Formula  Space group  Case  Method  Remark  Result  observed
tetragonal LiAgGa2Te4  I-4  +2.4% uniaxial strain parallel to [110]  DFT-PBEsol  -  strain energy 2.052 meV per atom; σ_uniaxial (tensile > 0) 0.920 GPa  -
La3YIn2Se3S3  Cm  -  DFT-r2SCAN  -  formation energy -1.76 eV atom⁻¹  -
cubic Nb3Rh  Pm-3n  -  DFT-r2SCAN  -  compression modulus 215 GPa  -
tetragonal ZrRu4Zn2Ge  P4/mmm  -  DFT-HSE06  -  formation energy -0.38 eV atom⁻¹  -
rhombohedral CoPtBr6  R-3  -  vdW-DF-cx  doubtful: it includes the strain energy of another functional's geometry  formation energy -0.46 eV atom⁻¹  -
tetragonal ZrTi2GeO8  I-4  -  DFT-HSE06  without LO-TO splitting  maximum zone-center phonon frequency (no LO-TO splitting) 803 cm⁻¹  -
monoclinic Sr2GeSe4  P2_1/m  -  PET-OMAD-S (machine-learned potential)  -  volume per atom 27.5 Å³ per atom  Sr2GeSe4 (Ama2): volume 28.70 Å³/atom (diffraction)
MgScTa  P3m1  -  PET-MAD-S 1.6 (machine-learned potential)  without LO-TO splitting  maximum zone-center phonon frequency (no LO-TO splitting) 249 cm⁻¹  -
PtPdTl  C2/m  -  DFT-r2SCAN  -  calculated density 16.08 g/cm³; mean NN distance 2.812 Å; unit-cell parameter a 8.941 Å; b-axis length 4.185 Å; lattice constant c 5.748 Å; conventional unit-cell parameter β 103.7 deg  -
tetragonal BaHAt  P4/nmm  -  optB88-vdW  -  volume per atom 30.8 Å³ per atom  -
orthorhombic SrCaCu2  Amm2  -  PET-OMat-S (machine-learned potential)  -  compression modulus 31 GPa  -
monoclinic CaSbO2Cl  P2_1/m  -1% (001) biaxial strain  evGW@r2SCAN  -  calculated E_gap 5.59 eV  -
orthorhombic La2Pt2Mg  Immm  -  DFT-r2SCAN  -  electronic DOS in a window of about ±0.2 eV centered on the Fermi energy 0.684 states/eV per atom; Hill-averaged shear modulus G_H 25.36 GPa; Young's modulus (Voigt–Reuss–Hill average) 69.06 GPa; Hill-averaged Poisson ratio 0.361; longitudinal sound speed in the polycrystalline material 3.488 km s⁻¹; polycrystalline transverse sound velocity 1.625 km s⁻¹  -
tetragonal BSi2As  I-42d  +1.5% (001) biaxial strain  PET-MAD-S 1.6+D3(BJ) (machine-learned potential)  -  volume per atom 16.3 Å³ per atom  -
tetragonal BeO  P4_2/mnm  -1% uniaxial strain parallel to [110]  DFT (LDA)  -  strain energy 0.854 meV per atom; σ_uniaxial (tensile > 0) -3.500 GPa  -
trigonal BePb2SSe2  P-3m1  -  DFT-r2SCAN  -  electronic DOS in a window of about ±0.2 eV centered on the Fermi energy 0.039 states/eV per atom  -
rhombohedral AuNiTe2  R-3m  -  DFT-PBEsol  -  compression modulus 99 GPa  -
monoclinic InAl2S3  C2/m  -  r2SCAN+D3(BJ)  -  volume per atom 23.6 Å³ per atom  -
InGa2Al2N5  Cm  -  DFT-PBEsol  -  formation energy -0.78 eV atom⁻¹  -
monoclinic CrW2  C2/m  -  PET-OMat-S (machine-learned potential)  -  min. optical phonon freq. at Γ (imag. as negative) 123.9 cm⁻¹  -
tetragonal LaAuOS  P4/nmm  -  DFT-PBEsol  -  electron effective mass m* 0.20 mₑ  -
orthorhombic Al2PSb  Pmc2_1  -  r2SCAN+D3(BJ)  -  volume per atom 24.3 Å³ per atom  -
tetragonal Co4PtAl5  P4/mmm  -  MS2  doubtful: it includes the strain energy of another functional's geometry  formation energy -0.71 eV atom⁻¹  -
tetragonal Sc8Zr2ZnHg  I4/mmm  -  HSEsol  -  calculated E_gap 0.00 eV  -